Computed values

GdKTe4 (P4/nbm) | r2SCAN+rVV10 | volume 33.8 Å³/atom [observed: volume = 33.85 Å³/atom (diffraction)]
SnBeLi2Se4 (Pc) | r2SCAN+rVV10 | volume 22.8 Å³/atom
Sr3MnSnO7 (I4mm) | r2SCAN+U | volume 13.2 Å³/atom
Eu3PbS4 (Cmmm) | r2SCAN+rVV10 | volume 25.5 Å³/atom
Tb2Sr3Si3O12 (Pnma) | r2SCAN | volume 14.0 Å³/atom
VCuBaSe4 (P4/n) | r2SCAN+rVV10 | volume 25.3 Å³/atom
Na5Ni3F18 (C2) | r2SCAN+U | volume 13.1 Å³/atom
Cu6YLaS8 (Cm) | r2SCAN | volume 18.8 Å³/atom
YCuOSe (P4/nmm) | r2SCAN+rVV10 | volume 16.1 Å³/atom
LuLaS3 (Pnma) | PBE | volume 23.4 Å³/atom
Ti2LiCl6 (Fdd2) | PBE | volume 22.8 Å³/atom
Ru2VAs (Fm-3m) | PBE | volume 14.0 Å³/atom
Bi4Ni3Th3 (I-43d) | r2SCAN | volume 23.5 Å³/atom
TaHfYO6 (Pc) | r2SCAN | volume 12.1 Å³/atom
Li6Ni13Si6O32 (P-1) | r2SCAN+U | volume 9.0 Å³/atom
Bi3Ba5Br (P63/mcm) | PBE | volume 41.5 Å³/atom